Computed values

Q: What does HSE06 hybrid DFT give for NbW4Mo (space group P3m1)?
A: The electronic density of states near the Fermi level (within about 0.4 eV) is 0.345 states/eV per atom.

Task: estimate the HISS result for substitutional N on the O site (N_O) (1-fold site) in BaH5O3Br (space group P4/nmm) (substitution level 1/12) (remark: doubtful).
Answer: theoretical maximum bandgap in the neighbourhood of the Fermi energy 3.814 eV

Q: What does PBEsol+DMFT give for substitutional Re on the Fe site (Re_Fe) (next to 8 Fe) in triiron silicide (Fe3Si) (space group Fm-3m) (substitution level 1/24)?
A: The largest paramagnetic-state d-shell local moment at long times is 2.364 Bohr magnetons and the max. d-shell μ_inst is 2.623 Bohr magnetons.

Q: What does r2SCAN meta-GGA give for the (100) face of URh2Ge2 (space group P4/nmm) (d_slab = 8.3 Å) (remark: not the ground state)?
A: The net magnetization is 0.4 μB/atom.

Task: estimate the r2SCAN meta-GGA result for Au7GaSn2Sb2 (space group I4/mmm).
Answer: lattice parameter a 4.100 Å and cell parameter along the c axis 32.40 Å

Task: estimate the rev-vdW-DF2 result for a neutral As-site vacancy (V_As) in a sheet of Sb3AsS6 (supercell of 40 atoms) (remark: doubtful).
Answer: work function Φ 5.4 eV

Q: What does M06-SX give for In7P2As4Sb (space group P1)?
A: The theoretical HOMO-LUMO energy gap ΔEHL is 0.000 eV.

Task: estimate the DFT (PBEsol) result for Np2Se5 (space group P42/nmc).
Answer: lattice parameter a 5.384 Å and cell parameter along the c axis 10.38 Å
In the lab, it shows a = 5.449, c = 10.643 Å (100 K, diffraction).